hexagonal MnGe (P6$_3$/mmc)
functional: DFT (r2SCAN)
bulk modulus K: 93 GPa
lab value: MnGe (cubic B20, P213): bulk modulus 106 GPa (powder, neutron diffraction under pressure)

AlGeSe4 (I-42m)
functional: r2SCAN+rVV10
bulk modulus K: 27 GPa

cubic Ca$_2$La$_2$MgC$_9$ (Pn-3m)
functional: DFT (r2SCAN)
bulk modulus K: 103 GPa

RbGaGe4Se10 (I-4)
functional: r2SCAN+rVV10
bulk modulus K: 14 GPa

La9C48O8 (R-3m)
functional: r2SCAN+rVV10
bulk modulus K: 109 GPa

EuB2O4 (Pbcn)
functional: DFT (r2SCAN)
bulk modulus K: 77 GPa

tetragonal Ba$_3$Y$_2$O$_5$F$_2$ (I4/mmm)
functional: DFT (r2SCAN)
bulk modulus K: 92 GPa

triclinic Si$_{16}$S$_{31}$ (P1)
functional: r2SCAN+rVV10
bulk modulus K: 31 GPa

hexagonal MgAu$_2$Ga (P6$_3$/mmc)
functional: DFT (r2SCAN)
bulk modulus K: 107 GPa

rhombohedral Ba$_2$NF (R-3m)
functional: r2SCAN+rVV10
bulk modulus K: 56 GPa

orthorhombic TmAuS$_2$ (Pnma)
functional: DFT (r2SCAN)
bulk modulus K: 60 GPa

tetragonal CsV$_{14}$S$_4$ (P4/mmm)
functional: DFT (PBEsol)
bulk modulus K: 97 GPa

orthorhombic K$_2$TaNbO$_4$ (Pmma)
functional: r2SCAN+rVV10
bulk modulus K: 162 GPa

monoclinic SrLaMnTaO$_6$ (P2$_1$)
functional: r2SCAN+U
bulk modulus K: 148 GPa

rhombohedral PdScO$_2$ (R-3m)
functional: DFT (r2SCAN)
bulk modulus K: 156 GPa

monoclinic Ti$_2$TaNbC$_4$ (P2/c)
functional: DFT (r2SCAN)
bulk modulus K: 296 GPa